PBE0 run on Ca16O32PoSi7 [Pm] finished: heat of formation = -3.04 eV per atom
r²SCAN+rVV10 run on Al5Ga2N6O2Rb [Cmc2_1] finished: atomic volume = 11.7 Å³/atom
r²SCAN run on titanium trialuminide [R-3m] finished: net magnetization = 0.00 μB/atom
band alignment (HSE06, as a correction to r²SCAN) run on strontium metatantalate [P-31m], (10-11)-oriented surface, against: SiC (remark: about 2.2 eV less on a face of like energy) finished: HSE06 hole injection barrier from cubic SiC = 1.78 eV, minimum band offset relative to cubic SiC at the most stable surface (HSE06) = 1.78 eV
r²SCAN run on CoNiO2 [R-3m] finished: net magnetization = 0.25 μB/atom
r²SCAN run on Bi12O28ReRhTa2 [P1], (11-2)-oriented surface (remark: may be polar) finished: surface energy σ = 0.63 J m⁻²
r²SCAN run on alpha-manganese sulfide finished: atomic volume = 17.2 Å³/atom; vs measured: volume 17.82 Å³/atom (diffraction)
r²SCAN run on GdN4PSi [I-4], (001)-oriented surface finished: surface energy σ = 1.85 J m⁻²
r²SCAN+rVV10 run on BeHN2ORe [Pm] finished: heat of formation = -1.17 eV per atom
HSEsol run on Ca4N4Ti [P-1] finished: calculated direct band gap = 2.66 eV, crystallographic density D_x = 3.19 g/cc, energy above the convex hull of competing phases = -53 meV/atom
r²SCAN+rVV10 run on Ca3Mg3O12Te2 [Ia-3d] finished: bulk modulus = 114 GPa
HSE06 run on As6Ge4HgIn4Si5 [Pmn2_1] finished: calculated bandgap energy = 0.00 eV